According to r²SCAN+rVV10, Cl2Fe2O4Sr3 (#139) has a DOS within ~0.4 eV of E_F of 0.225 states/eV per atom, a near-E_F spin polarization of -66.97 % and a maximum atom-resolved spin moment of 3.450 μB. When it is measured, the ordered moment is 2.82 μB (for Fe). At the PET-OMat-S (machine-learned potential) level, Li8Zn (I4/mmm) shows a c44 of 12.56 GPa, a Poisson's ratio (Voigt–Reuss–Hill average) of 0.282, a polycrystalline longitudinal elastic wave velocity v_l of 4.813 km/s, a shear sound speed (polycrystalline) of 2.651 km/s and an elastic Debye temperature θ_D of 334.1 K. At the PBEsol level, Ba3Fe2O9Sr (#164) shows an a of 5.658 Å, a c of 7.341 Å, a crystallographic density D_x of 6.162 g/cm^3 and an average nearest-neighbor distance of 2.045 Å. At the MACE-MPA-0 (machine-learned potential) level, Co6Ga5Al (Cmmm) shows a frequency of the lowest Γ-point optical mode (negative values denote imaginary frequencies) of 112.7 1/cm.